Computed values

Compound	Space group	Case	expt.	Theory	Remark	Result
La2TiGaO6	R-3	-	-	PBEsol	-	largest on-site spin moment 0.710 Bohr magnetons
In2GaSb3	I-4m2	-	-	r2SCAN	-	minimum optical phonon frequency ω$_{min}$ at the Γ point (imaginary modes negative) 41.29 1/cm
HfGeSi$_{2}$O$_{8}$	Imm2	at p = 20 GPa	-	AM05	-	calculated electronic band gap 3.06 eV
Cu$_{3}$In$_{5}$Sn$_{3}$Sb	Amm2	-	-	WC	-	calculated electronic band gap 0.00 eV
Ba$_{2}$ScNbO$_{6}$	P4/mmm	+3% [110] uniaxial strain, lateral dimensions fixed	-	r2SCAN	-	E$_{strained}$ − E$_{unstrained}$ 10.77 meV per atom; axial stress under uniaxial loading (tensile positive) 8.353 GPa
W$_{2}$IrPt	Pmm2	-	-	PBE	-	Poisson's ratio (Hill) 0.263; isotropic aggregate V$_{P}$ 5.226 km s⁻¹; isotropic aggregate V$_{S}$ 2.963 km s⁻¹; Debye characteristic temperature from elastic data 394.8 K
PbSi$_{5}$N$_{8}$	Pm	-	-	GFN1-xTB (tight binding)	-	VRH shear modulus G 62.61 GPa; Young's modulus E in the Hill approximation 164.2 GPa; Poisson's ratio (Hill) 0.311; isotropic aggregate V$_{P}$ 7.190 km s⁻¹; isotropic aggregate V$_{S}$ 3.765 km s⁻¹
TiCoAl$_{2}$	Pmn2$_{1}$	-	-	PBEsol	-	density 4.910 g/cc; avg. NN distance r$_{NN}$ 2.583 Å; a-axis length 4.249 Å; unit-cell parameter b 4.714 Å; lattice parameter c 5.429 Å; avg. NN distance at the Co site (12 neighbors) 2.668 Å
ordered Sn$_{0.1}$Si$_{0.4}$Ge$_{0.5}$	R3m	-3% biaxial strain parallel to (0001)	-	PBE	-	a-axis length 3.919 Å; lattice parameter c 50.31 Å; density 4.423 g/cc; avg. NN distance r$_{NN}$ 2.418 Å; min. Sn–1NN distance 2.548 Å; longest Sn bond length in the first coordination shell 2.665 Å
ZnOsAs$_{2}$	R3m	-	-	MACE-MPA-0 (machine-learned potential)	-	elastic constant C$_{11}$ 64.39 GPa; elastic constant C$_{12}$ 49.99 GPa; elastic constant C$_{13}$ 13.57 GPa; elastic constant C$_{33}$ 67.26 GPa; elastic constant C$_{44}$ -0.68 GPa
MgZnSn$_{2}$O$_{6}$	R3	-1% biaxial strain parallel to (0001)	-	PBE+D3	-	E$_{strained}$ − E$_{unstrained}$ 2.513 meV per atom; mean in-plane stress σ$_{∥}$ (positive = tensile) -3.396 GPa
m-ZrO$_{2}$	-	-1.5% biaxial (010) strain at constant perpendicular cell length	-	PBE	-	electron band mass 1.33 m_0
Ti$_{2}$Te$_{3}$	P$\bar{3}$1c	-1.6% uniaxial deformation along [0001]	-	r2SCAN	-	mean transverse normal strain 0.451 %
Mg$_{4}$P$_{2}$Se	P4/mmm	-	-	PBEsol	-	density of states N(E) averaged over approximately E$_{F}$ ± 0.2 eV 0.433 states/eV per atom
TiSiO4	F-43m	at 1.5 GPa	-	GW (G0W0@LDA)	-	calculated E$_{g}$^dir 7.427 eV
MgLu$_{4}$Pd$_{2}$Zn	R$\bar{3}$m	-1.2% biaxial strain parallel to (0001)	-	MACE-MPA-0 (machine-learned potential)	-	E$_{strained}$ − E$_{unstrained}$ 2.412 meV per atom; mean in-plane stress σ$_{∥}$ (positive = tensile) -1.500 GPa
BeTi	Pm-3m	-	-	revTPSS	without LO-TO splitting	highest phonon wavenumber at q = 0 (without LO–TO splitting) 498 1/cm
Pt$_{2}$CuAl$_{6}$	I4/mmm	+1.5% biaxial (001) strain at constant perpendicular cell length	-	revPBE	-	density of states N(E) averaged over approximately E$_{F}$ ± 0.2 eV 0.374 states/eV per atom
FeCo$_{2}$Ga	Cmmm	+1% biaxial strain parallel to (001)	unstrained FeCo2Ga (Fm-3m): saturation moment per atom 1.292 μB	PBEsol	-	magnetic moment 1.26 μ_B/atom
Ge$_{2}$SiN$_{4}$	Pm	+2% uniaxial deformation along [010]	-	LDA	-	electron band mass 0.34 m_0
tetragonal PbTiO3	P4mm	-	-	GW (G0W0@PBE)	-	calculated electronic band gap 3.49 eV
PbZrO$_{3}$	Amm2	+2% biaxial strain parallel to (001)	-	PBEsol	-	longest Zr bond length in the first coordination shell 2.197 Å; ε$_{zz}$ (z normal to the (001) plane) -1.840 %
ordered HfS$_{0.5}$Se$_{1.5}$	-	freestanding sheet	-	PBE	-	ionisation energy 5.69 eV
Nb	-	-	shear modulus 37.7 GPa, Young's modulus 104.9 GPa (bcc, polycrystal, 298 K), C11 246 GPa (cubic, single crystal, 298 K), C12 135 GPa (single crystal, 300 K), C44 28.2 GPa (single crystal), Poisson's ratio 0.397 (bcc, 298 K)	GFN1-xTB (tight binding)	-	VRH shear modulus G 35.39 GPa; Young's modulus E in the Hill approximation 94.98 GPa; elastic constant C$_{11}$ 141.3 GPa; elastic constant C$_{12}$ 79.66 GPa; elastic constant C$_{44}$ 38.82 GPa; Poisson's ratio (Hill) 0.342
Sr$_{2}$TiNbO$_{6}$	P4/mmm	-	-	r2SCAN	-	volume 12.6 Å³/atom
Ti$_{3}$C$_{2}$	R3m	-	-	PBE	-	formation energy from the elements -0.76 eV/atom
CdZn$_{2}$Ga$_{2}$O$_{6}$	R3m	-	-	PBEsol	doubtful: the gap is so narrow that the bands may be inverted	m$_{h}$* (harmonic average over directions) 0.557 m_0
rock-salt HfN	-	-	formation enthalpy -374 kJ/mol (298 K)	revTPSS	-	formation energy from the elements -1.86 eV/atom
ordered AlP$_{0.5}$As$_{0.5}$	Pmn2$_{1}$	-	-	PBEsol	-	density 3.066 g/cc; avg. NN distance r$_{NN}$ 2.391 Å; a-axis length 3.934 Å; unit-cell parameter b 6.814 Å; lattice parameter c 6.458 Å; avg. NN distance at the Al site (4 neighbors) 2.414 Å
ordered Sn$_{1.5}$Ge$_{0.5}$C	P3m1	-	-	LDA	-	formation energy from the elements 0.76 eV/atom
LiH$_{2}$N	I$\bar{4}$	-	-	PBE+D3	-	calculated E$_{g}$^dir 3.547 eV
ordered AgCl$_{0.25}$I$_{0.75}$	P3m1	-	-	PBE+D3(BJ)	-	a-axis length 4.401 Å; lattice parameter c 13.99 Å; density 5.997 g/cc; avg. NN distance r$_{NN}$ 2.782 Å; min. Cl–1NN distance 2.630 Å; longest Cl bond length in the first coordination shell 2.700 Å